Formula; Symmetry; System; measured; Functional; Remark; Result
geikielite (magnesium titanate); R-3; -; -; MACE-MPA-0 (machine-learned potential); -; "G_VRH 85.57 GPa; E_VRH 218.0 GPa; C11 318.5 GPa; C12 130.2 GPa; C13 79.05 GPa; C33 254.2 GPa"
Zr3Co8Al; R3m; -; -; DFT (PBE); -; "unit cell dimension a 4.833 Å; c 23.73 Å; ρ_calc 8.014 g/cm³; mean NN distance 2.522 Å; shortest Co–neighbor distance in the first coordination shell 2.387 Å; first-shell Co bond distance (max.) 2.880 Å"
ScLuSe3; R-3c; -; -; MACE-MPA-0 (machine-learned potential); -; atomic volume 27.1 Å³/atom
ScGaO3; Pnma; +0.75% uniaxial strain along [001]; -; r2SCANh; -; computed energy band gap 5.62 eV
zinc-blende gallium arsenide; -; -1.5% biaxial strain in the (001) plane; unstrained GaAs (F-43m): band gap 1.43 eV (bulk); hybrid DFT (HSE06); -; computed energy band gap 1.12 eV
L12 Pt3Fe; -; -; ordered moment 3.3 μB (for Fe, neutron diffraction); DFT (PBEsol); not the ground state; largest atomic spin magnetic moment 3.185 μ_B
ordered Zn0.25Cd0.75S; Pm; P1 order with 42% unlike pairs; -; DFT (r2SCAN); -; "ρ_calc 4.615 g/cm³; mean NN distance 2.441 Å; unit cell dimension a 6.653 Å; cell parameter along the b axis 4.056 Å; c 7.078 Å; conventional unit cell angle β 90.13 deg"
LiCaAlF6; P-31c; +1.5% biaxial strain in the (0001) plane; unstrained LiCaAlF6 (P-31c): volume 11.63 Å³/atom (diffraction); PET-OMat-S (machine-learned potential); -; atomic volume 12.3 Å³/atom
Ba2Hg3As2O2; I4/mmm; -; -; DFT (PBE); doubtful: it includes the strain energy of another functional's geometry; E_form -0.89 eV atom⁻¹
CuAlI3Br; Cm; at 1 GPa; -; PBE+D3(BJ); -; reciprocal of the direction-averaged inverse hole effective mass 0.811 m0
HfSnS4; Cmmm; -; -; DFT (PBE); -; "near-Fermi-level density of states (DOS, window half-width ≈ 0.2 eV) 0.083 states/eV per atom; relative total energy (R-3m phase taken as zero) -188.2 meV/atom"
ordered Mg0.25Zn0.75O; P3m1; +1% biaxial strain in the (0001) plane, other dimensions held; -; PET-MAD-S 1.6 (machine-learned potential); -; "strain energy 2.359 meV/atom; avg. in-plane stress (+ = tension) 3.140 GPa"